Simulation summary

K4NiP2S8 (P-1, #2); evGW0@PBEsol; computed E_gap 3.06 eV
Na2AuCuSe2 (C2/m); DFT (LDA); computed E_gap 0.29 eV
HgBiAs (R3m, #160), lattice parameters set to HgSbAs values; DFT-HSE06; computed E_gap 0.00 eV
RaSr2Se3 (P-3m1, #164); M05-2X; computed E_gap 5.18 eV
ordered In0.8Al0.2Sb (I-4m2, #119); GW (G₀W₀@r2SCAN); computed E_gap 0.67 eV
lanthanum aluminum germanide (LaAlGe) (I41md, #109), lattice parameters set to LaNiGe values; HSE12s; computed E_gap 0.00 eV; vs experiment: unstrained LaAlGe (body-centred tetragonal, LaPtSi type, I41md): band gap 0 eV (metallic, no gap)
TlInSeCl6 (I-4, #82), lattice parameters set to TlInSeBr6 values; DFT-r2SCAN; computed E_gap 2.81 eV
Pd2AgB (R3m); vdW-DF3-opt2; computed E_gap 0.00 eV
MgAuAs (P63mc, #186); AM05; computed E_gap 0.00 eV
IrSbTe (Pca21, #29); DFT-HSE06; computed E_gap 1.07 eV
InGa7Se6S2 (P3m1, #156), [11-20] axis strained uniaxially by -1%; HSE06+D3(BJ); computed E_gap 1.78 eV
elemental silicon (Si) (P21/m, #11), pressure: 4 GPa; DFT-HSE06; computed E_gap 0.77 eV; vs experiment: Si (cubic, Fd-3m) at ambient pressure: band gap 1.11 eV